{"formula": "MgSbSe₂I", "sg": "C2/m, monoclinic", "case": "+0.8% uniaxial strain along [100]", "xc": "r²SCAN", "computed smallest direct gap [eV]": 1.590}
{"formula": "Mg2ZrPt4Ge", "sg": "P4/mmm", "xc": "rVV10", "energy of formation [eV per atom]": -0.7}
{"formula": "NbNiCuIn", "sg": "F4̄3m, cubic", "xc": "GGA-PBEsol", "density of states within about 0.2 eV of the Fermi level [states/eV per atom]": 0.572, "mean Fermi velocity [10⁵ m/s]": 3.608, "shear modulus (Hill average) [GPa]": 53.60, "Young's modulus (Hill average) [GPa]": 145.7, "elastic constant C11 [GPa]": 206.3, "elastic constant C12 [GPa]": 154.4}
{"formula": "SrAl2HfO6", "sg": "R3", "xc": "r²SCAN", "remark": "doubtful", "hole mass (harmonic mean over directions) [m_e]": 1.765}
{"formula": "ordered AlSnSe₁.₅S₀.₅", "sg": "Fmm2, orthorhombic", "case": "-4.5% uniaxial strain along [010]", "xc": "HISS", "computed band gap [eV]": 0.0}
{"formula": "ordered ZnPbSe₀.₅S₁.₅", "sg": "Pm, monoclinic", "xc": "DD-r2SCANH", "computed band gap [eV]": 2.7}
{"formula": "Mn₂N", "sg": "P6₃/mmc, hexagonal", "xc": "PET-OMat-S (machine-learned potential)", "bulk modulus [GPa]": 348}
{"formula": "Sn2S3Se", "sg": "Ima2", "case": "-2% biaxial strain in the (001) plane", "xc": "GGA-PBEsol", "computed band gap [eV]": 0.5}
{"formula": "Ti4N", "sg": "Pm-3m", "xc": "SCAN", "energy of formation [eV per atom]": -0.9}
{"formula": "VCr₂S₆", "sg": "P3̄1m, trigonal", "xc": "r2SCAN+SOC", "remark": "doubtful: it includes the strain energy of another functional's geometry", "energy of mixing from VS2 and CrS2 in the P-3m1 structure [meV/atom]": -4.921}
{"formula": "Ti6GeSi2", "sg": "P-62m", "xc": "r²SCAN", "density of states within about 0.2 eV of the Fermi level [states/eV per atom]": 0.567}
{"formula": "Na₆OTe₂", "sg": "Fm3̄m, cubic", "xc": "DFT-LDA", "energy of formation [eV per atom]": -1.0}
{"formula": "LaCuSn₃", "sg": "I4mm, tetragonal", "xc": "vdW-DF-cx", "volume [Å³ per atom]": 25}
{"formula": "RbLiCdS₂", "sg": "I4̄m2, tetragonal", "xc": "M11-L", "computed band gap [eV]": 2.3}
{"formula": "Zr₂MoAu", "sg": "Fm3̄m, cubic", "case": "+1% biaxial strain in the (001) plane", "xc": "r²SCAN", "density [g/cm³]": 10.27, "mean distance to the nearest neighbour [Å]": 2.923, "shortest distance from Au to its first shell of neighbours [Å]": 2.923, "longest distance from Au to its first shell of neighbours [Å]": 2.923, "strain normal to the (001) plane [%]": -1.193}
{"formula": "ordered Si₀.₅Sn₀.₅", "sg": "P6₃mc, hexagonal", "case": "-2% biaxial strain in the (0001) plane", "xc": "GFN1-xTB (tight binding)", "lowest optical phonon at the zone centre (negative if imaginary) [cm⁻¹]": 21.64}
{"formula": "zinc-blende GaSb", "sg": "F-43m", "xc": "DFT-LDA", "remark": "doubtful: the gap is so narrow that the bands may be crossed or inverted", "computed smallest direct gap [eV]": 0.090, "experiment": "band gap 0.7 eV (ZnS type, 298 K)"}
{"formula": "fluorite-type CoSi₂", "sg": "Fm3̄m, cubic", "case": "-1% biaxial strain in the (111) plane", "xc": "GGA-PBEsol", "volume [Å³ per atom]": 12, "experiment": "unstrained CoSi2 (Fm-3m): volume 12.87 Å³/atom (diffraction)"}
{"formula": "ordered Cd₀.₇₅Hg₀.₂₅Se₀.₇₅Te₀.₂₅", "sg": "P3m1, trigonal", "xc": "r²SCAN", "remark": "without LO-TO splitting", "top optical phonon [cm⁻¹]": 186}
{"formula": "Y₂Ir₂In", "sg": "Immm, orthorhombic", "case": "+3% biaxial strain in the (100) plane, other dimensions held", "xc": "MS-PBEl", "density of states within about 0.2 eV of the Fermi level [states/eV per atom]": 0.736, "energy relative to the unstrained cell [meV/atom]": 27.41, "mean in-plane stress, positive in tension [GPa]": 6.366}
{"formula": "Sn₅GeSi₃C", "sg": "Cm, monoclinic", "case": "at 1.5 GPa", "xc": "HSE", "volume [Å³ per atom]": 24}
{"formula": "Cu3AsTe2Se2", "sg": "C2", "case": "+3% uniaxial strain along [001]", "xc": "WC", "computed band gap [eV]": 0.0}
{"formula": "TlS3Cl", "sg": "R3m", "xc": "DFT-LDA", "lowest optical phonon at the zone centre (negative if imaginary) [cm⁻¹]": -103.6, "mean electronic relative permittivity": 6.623, "long-wavelength refractive index (mean over directions)": 2.574}
{"formula": "Pb₃CdTe₄", "sg": "Pmmm, orthorhombic", "xc": "AM05", "volume [Å³ per atom]": 32}
{"formula": "ordered TlGaS₁.₅Te₀.₅", "sg": "P3m1, trigonal", "case": "at 1.5 GPa", "xc": "r2SCAN+D3(BJ)", "change in volume [%]": -4.465}
{"formula": "Y₃LuGa₂B₂", "sg": "Cm, monoclinic", "xc": "SG4", "volume [Å³ per atom]": 19}
{"formula": "W2SO5", "sg": "P4mm", "case": "+0.5% biaxial strain in the (110) plane", "xc": "GGA-PBEsol", "remark": "doubtful: it relaxed to a cell whose proportions differ from the given one's by over 8%", "lowest optical phonon at the zone centre (negative if imaginary) [cm⁻¹]": -38.60}
{"formula": "Sc₃In₃HfSe₈", "sg": "R3̄m, rhombohedral", "xc": "PET-OMAD-S+D3(BJ) (machine-learned potential)", "elastic constant C44 [GPa]": 32.36, "Poisson's ratio (Hill average)": 0.209, "longitudinal speed of sound in a polycrystal [km/s]": 3.680, "transverse speed of sound in a polycrystal [km/s]": 2.232, "elastic Debye temperature [K]": 255.0}
{"formula": "stannite Cu2CdSnS4", "sg": "I-42m", "case": "+2.4% uniaxial strain along [001], other dimensions held", "xc": "PET-OMAD-S (machine-learned potential)", "energy relative to the unstrained cell [meV/atom]": 3.202, "uniaxial stress, positive in tension [GPa]": 2.038}
{"formula": "B1 ZnO", "xc": "optB86b-vdW+U", "computed band gap [eV]": 2.0, "experiment": "ZnO (P63mc): band gap 3.37 eV (powder, 10 K, photoluminescence)"}
{"formula": "HfPd₂", "sg": "Fmmm, orthorhombic", "xc": "WC", "volume [Å³ per atom]": 16}
{"formula": "Au2Cu2SnSb", "sg": "I4mm", "case": "+2% biaxial strain in the (001) plane, other dimensions held", "xc": "r²SCAN", "lowest optical phonon at the zone centre (negative if imaginary) [cm⁻¹]": -31.50}